Simulation summary

- thallium bromide (TlBr2) [No. 52]: r²SCAN+rVV10 atomic volume 35.2 Å³/atom [lab value: volume = 36.14 Å³/atom (diffraction)]
- lanthanum magnesium iridium germanide (LaMgIrGe2) [No. 119]: DFT-r2SCAN atomic volume 19.7 Å³/atom
- intermetallic Ni2PtBi6 [No. 162]: r²SCAN+rVV10 atomic volume 24.6 Å³/atom
- intermetallic ZrPdCuAl [No. 187]: DFT-r2SCAN atomic volume 16.2 Å³/atom
- barium thorium titanium sulfide (Ba2ThTiS6) [No. 12]: r²SCAN+rVV10 atomic volume 25.9 Å³/atom
- intermetallic Ag3Al [No. 59]: DFT-r2SCAN atomic volume 16.6 Å³/atom
- BaPuF5 [P4/mmm]: r²SCAN+U atomic volume 15.1 Å³/atom
- rubidium potassium indium chloride (Rb2KInCl4) [No. 10]: r²SCAN+rVV10 atomic volume 33.0 Å³/atom
- Sr3Ag9Zn2 [Immm]: DFT-r2SCAN atomic volume 22.3 Å³/atom
- rubidium cobalt chromium fluoride (RbCoCrF6) [No. 12]: r²SCAN+U atomic volume 15.2 Å³/atom
- Li3ScBr4Cl2 [No. 5]: DFT-r2SCAN atomic volume 23.9 Å³/atom
- neodymium yttrium bromide (NdYBr3) [No. 12]: r²SCAN+rVV10 atomic volume 30.9 Å³/atom
- intermetallic Pd4Cu3Zn [No. 139]: DFT-r2SCAN atomic volume 13.4 Å³/atom
- intermetallic Sc5Rh4Al [No. 123]: DFT-r2SCAN atomic volume 17.1 Å³/atom
- barium cobalt fluoride (Ba4Co6F19) [No. 5]: r²SCAN+U atomic volume 14.5 Å³/atom
- rubidium thallium iodide (RbTlI2) [No. 123]: r²SCAN+rVV10 atomic volume 38.8 Å³/atom
- thallium nickel gold oxide (TlNiAu2O6) [No. 15]: r²SCAN+U atomic volume 12.3 Å³/atom
- Th6Mn23-type Y6Fe23 [No. 225]: DFT-r2SCAN atomic volume 15.3 Å³/atom [lab value: volume = 15.35 Å³/atom (diffraction)]
- intermetallic Pt2AuGa2 [No. 127]: DFT-r2SCAN atomic volume 15.7 Å³/atom
- intermetallic Zr3Ni3Zn [No. 63]: DFT-r2SCAN atomic volume 16.1 Å³/atom
- intermetallic YPtCu [No. 63]: DFT-r2SCAN atomic volume 18.6 Å³/atom
- intermetallic YFe [No. 166]: r²SCAN+rVV10 atomic volume 23.0 Å³/atom
- intermetallic Ba2Ca3Pt4 [No. 14]: DFT-r2SCAN atomic volume 26.4 Å³/atom
- Tl2PtAs2S6 [No. 147]: r²SCAN+rVV10 atomic volume 23.4 Å³/atom